- tetragonal PdPt5GeSi5 (P4mm, no. 99), neutral point defect V_{Si} (site 3 of 5), calculated in a cell of 48 atoms: GGA-PBEsol density of states within about 0.4 eV of the Fermi level 0.163 states/eV per atom
- trigonal In2GaP3 (11-20) (P3m1, no. 156), 10.1-Å-thick slab: HSE06@PBE ionization energy 5.65 eV
- cubic RbAgF3 (Pm-3m, no. 221), neutral point defect V_{Rb}, calculated in a cell of 35 atoms: r²SCAN mean outward shift of the defect site's first shell of neighbours 0.113 Å, largest shift of a host atom 0.120 Å
- orthorhombic MgZnO2 (100) (Pmn21, no. 31), 9.9-Å-thick slab: HSE06@PBE calculated band gap 3.78 eV; vs lab value: MgZnO2 (alloy, P63mc): band gap = 4.5 eV (film)